{"formula": "TiZrO4", "sg": "Cmmm", "case": "at 5 GPa", "xc": "DFT-PBEsol", "bulk elastic modulus [GPa]": 243, "experiment": "TiZrO4 (columbite-type (alpha-PbO2), disordered cations, Pbcn): bulk modulus = 144 GPa (ceramic, 300 K, high-pressure x-ray diffraction)"}
{"formula": "HfZr2Nb2N5", "sg": "I4mm", "xc": "DFT-PBE", "average DOS within approximately ±0.2 eV of the Fermi level [states/eV per atom]": 0.342}
{"formula": "orthorhombic MnNiGe", "sg": "Pnma", "case": "[010] axis strained uniaxially by +1.2%", "xc": "DFT-PBE", "cell volume per atom [Å³ per atom]": 13.1}
{"formula": "CrCdSTe", "sg": "P3m1", "case": "-0.5% uniaxial strain along [1-100]", "xc": "DFT-PBE", "average DOS within approximately ±0.2 eV of the Fermi level [states/eV per atom]": 0.489, "mean magnitude of the group velocity on the Fermi surface [10⁵ m/s]": 3.660, "electron spin polarization in an energy window around E_F [%]": 9.85, "highest spin moment of any atom [Bohr magnetons]": 3.771}
{"formula": "L10 AuPd", "sg": "P4/mmm", "xc": "WC", "remark": "doubtful", "average DOS within approximately ±0.2 eV of the Fermi level [states/eV per atom]": 0.663, "mean magnitude of the group velocity on the Fermi surface [10⁵ m/s]": 5.154}
{"formula": "monoclinic InSe", "xc": "PET-MAD-S 1.6+D3(BJ) (machine-learned potential)", "remark": "doubtful: it relaxed to a cell whose proportions differ from the given one's by over 8%", "lowest zone-center optical phonon frequency (negative if imaginary) [cm^-1]": 57.83}
{"formula": "VB", "sg": "Fm-3m", "case": "[110] axis strained uniaxially by -2.25%", "xc": "DFT (r2SCAN)", "calculated E_gap [eV]": 0.00, "experiment": "unstrained VB (Cmcm): band gap = 0 eV (metallic, no gap)"}
{"formula": "W3GaN", "sg": "Pm-3m", "xc": "LDA (VWN)", "average DOS within approximately ±0.2 eV of the Fermi level [states/eV per atom]": 0.486}